According to HSE06, CsKMgPb in P2_1/m, #11 has a lattice constant a of 7.182 Å, a lattice constant b of 6.710 Å, a lattice constant c of 7.744 Å and a β of the conventional cell of 105.6 °.

According to HSE03, a (11-20) surface slab of LaIrZn (t ≈ 11 Å, outermost Ir atoms replaced with Pt) has a calculated band gap of 0.00 eV.

At the PET-OMAD-S (machine-learned potential) level, LiAuH2 in R-3m, #166 shows an elastic constant C44 of 18.60 GPa, a Poisson's ratio (Hill average) of 0.315, a longitudinal speed of sound in a polycrystal of 2.839 km/s, a transverse speed of sound in a polycrystal of 1.475 km/s and an elastic Debye temperature of 227.8 K.

According to r2SCAN, zinc-site gold (next to 8 Mg and 4 Zn) in Mg5Zn3 in C2/m, #12 (site fraction 1/12) (remark: doubtful) has a density of states within about 0.4 eV of the Fermi level of 0.289 states/eV per atom.

According to PBEsol+D3(BJ), Ga5P2Sb3 in Imm2 (remark: doubtful: the gap is so narrow that the bands may be crossed or inverted) has a calculated band gap of 0.10 eV. Measurements on GaP0.40Sb0.60 (alloy, zinc blende, F-43m) find a band gap of 1.04 eV (film, 300 K, spectroscopic ellipsometry).

According to HSE06, YNbN2O in Pmc21 has a formation energy of -1.96 eV per atom.

According to MACE-MPA-0 (machine-learned potential), Pd2Te3 (11-20) in R-3, #148 (t_film = 10.6 Å) has a surface energy of 0.33 J/m².

According to HSE06, a neutral Li interstitial in SrGeN2 in P21/c (32-atom cell) has a largest shift of a host atom of 0.590 Å.